Computed values

DFT-PBE gives a thin (001)-oriented layer of TiSi₂ (titanium disilicide) (~7 Å thick, outermost Si replaced by Ni) an average distance from each atom to its closest neighbor of 2.388 Å, a distance between the outermost atomic planes of 5.145 Å and a nearest-neighbour separation between a substitutional atom and the host film of 2.334 Å.

DFT-PBE predicts that the point defect Ga_Si in rhombohedral CdSiH₆ in No. 148 (1 in every 4 substituted) has an a-axis lattice constant of 5.098 Å, a cell parameter along the c axis of 12.50 Å, an average bond length at the dopant site (6 nearest neighbors) of 1.738 Å and a relative variation of the volume per atom of 1.402 %.

PET-OMAD-S (machine-learned potential) gives the point defect As_In (next to 10 Au and 2 Ni) in orthorhombic Ni₅Au₇AgIn₃ in No. 38 (1 in every 6 substituted) a substitution energy E_sub of 1.03 eV.

DFT-PBEsol predicts that tetragonal FeNiTlS₂ in No. 119 (remark: not the ground state) has an average volume per atom of 17.3 Å³ per atom.

DFT-r2SCAN predicts that Zn substituting for Ga in InGaSe3 in R32 (1 in 6) has a near-Fermi-level density of states (DOS, window half-width ≈ 0.4 eV) of 0.465 states/eV per atom.

DFT-PBEsol predicts that the point defect Mg_Si[0] (site 2 of 2) in triclinic Mg₄SnGeSi₂N₈ in No. 1 (supercell of 32 atoms) has a mean outward relaxation of the nearest neighbours around the defect of 0.248 Å and a displacement d_max of the most displaced host atom of 0.273 Å.

DFT-PBEsol predicts that the (11-20) surface of γ-MoC in P-6m2 (8.8 Å film) has a near-Fermi-level density of states (DOS, window half-width ≈ 0.2 eV) of 0.472 states/eV per atom.

DFT-PBEsol gives a (11-20)-oriented WC-type niobium(III) nitride surface (7.3-Å-thick slab) an E_surf of 3.21 J m⁻².

DFT-PBEsol predicts that cubic Ba₂RuTaO₆ in No. 225 has an a-axis lattice constant of 8.049 Å.

DFT-PBEsol predicts that the point defect C_Si[0] (site 1 of 3) in trigonal GeSi₃C₃Sn in No. 156 (32-atom simulation cell, with respect to the elemental phases) has a defect formation energy of 3.81 eV.

DFT-PBEsol predicts that a (001)-oriented monoclinic AgCu surface in No. 12 (12.9-Å-thick slab) has a near-Fermi-level density of states (DOS, window half-width ≈ 0.2 eV) of 0.324 states/eV per atom.

HSE03 gives a (0001) slab of geikielite (magnesium titanium trioxide) in No. 148 (18.5-Å-thick slab) an electron affinity χ of 1.88 eV.

SevenNet-0 (machine-learned potential) gives a (001)-oriented B20 RuGe surface in No. 198 (9.7-Å-thick slab) an E_surf of 1.18 J m⁻².

PBE+D4 predicts that the point defect V_Te[0] (next to 3 Ga) in a sheet of InGaTe₂ (36-atom simulation cell, with respect to the elemental phases) (remark: doubtful: it includes the strain energy of another functional's geometry) has a defect formation energy of 2.66 eV.

SevenNet-0 (machine-learned potential) predicts that cubic CrAu₃ in No. 221 has a frequency of the lowest Γ-point optical mode (negative values denote imaginary frequencies) of 32.56 cm^-1.

DFT (LDA) predicts that the point defect V_Te[0] (next to 2 Bi and 1 Sb) in a sheet of Bi₂Sb₂SeTe₅ (supercell of 20 atoms) has a theoretical largest E_g near the Fermi energy of 0.338 eV and a theoretical HOMO-LUMO energy gap ΔE_HL of 0.338 eV.

WC predicts that a sheet of Ge3H has an electron affinity χ of 3.99 eV.

MACE-MPA-0 (machine-learned potential) gives a (11-20)-oriented rhombohedral CdBe₄S₃Se₂ surface in No. 160 (5.4-Å-thick slab) an E_surf of 0.35 J m⁻².

revTPSS gives TiCoGe in P31m a near-Fermi-level density of states (DOS, window half-width ≈ 0.4 eV) of 0.722 states/eV per atom, a spin polarisation in the vicinity of the Fermi level of 8.22 % and a largest local spin magnetic moment μ_spin of 0.288 Bohr magnetons.

DFT (LDA) gives a two-dimensional structure of 3R-tungsten(IV) sulfide in No. 160 (1-layer) an ionization potential of 5.94 eV. Experimentally, WS2 (R3m) has an ionisation energy of 5.74 eV (film, 1 layer).

DFT-PBEsol gives orthorhombic HfSnO₄ in No. 31 an average volume per atom of 12.3 Å³ per atom.

HSE06@PBE gives a thin (010)-oriented layer of GaAl₂N₃ (~14 Å thick ({110} of the parent cubic lattice), outermost Al replaced by In) a theoretical energy band gap of 1.27 eV.

DFT-PBEsol gives a (11-20)-oriented trigonal Ge₇C surface in No. 156 (7.6-Å-thick slab) an average distance from each atom to its closest neighbor of 2.264 Å, a slab thickness between the outermost nuclei of 6.829 Å and a minimum interatomic distance of 1.886 Å.

DFT-PBE predicts that a (0001)-oriented rhombohedral AgCu₃O₂ surface in No. 166 (12.3-Å-thick slab) has a theoretical energy band gap of 0.85 eV.

DFT-PBEsol gives rhombohedral Ge₅SiN₈ in No. 166 an average volume per atom of 9.7 Å³ per atom.

PET-MAD-S 1.6 (machine-learned potential) predicts that orthorhombic TaW in No. 65 has an E_form of -0.06 eV per atom.

mBJ gives the point defect Nᵢ[0] in rhombohedral Zr₃Si₃N₈ in No. 146 (supercell of 28 atoms) a largest local spin magnetic moment μ_spin of 0.161 Bohr magnetons.

MACE-MPA-0 (machine-learned potential) gives a neutral Hf vacancy in HfNbN2 in P-3m1 (32-atom cell, from the pure elements) a defect formation energy of 2.87 eV.

DFT-PBE predicts that tetragonal PtAu in No. 123 has an a-axis lattice constant of 2.847 Å, a cell parameter along the c axis of 4.157 Å, a mass per unit volume of 19.32 g/cm3, an average distance from each atom to its closest neighbor of 2.847 Å and a minimum interatomic distance of 2.847 Å.

DFT-PBEsol gives the point defect Oᵢ[0] in rhombohedral In₂AlGaO₆ in No. 146 (supercell of 40 atoms) a displacement d_max of the most displaced host atom of 0.565 Å.

DFT-r2SCAN predicts that a (11-20)-oriented rhombohedral KInS₂ surface in No. 166 (7.9-Å-thick slab) has an ionization potential of 5.46 eV.

DFT-PBE predicts that a neutral Si-on-Ge antisite (site 5 of 5) in SnGe5Si2 in P3m1 (32-atom cell) has a near-Fermi-level density of states (DOS, window half-width ≈ 0.4 eV) of 0.079 states/eV per atom.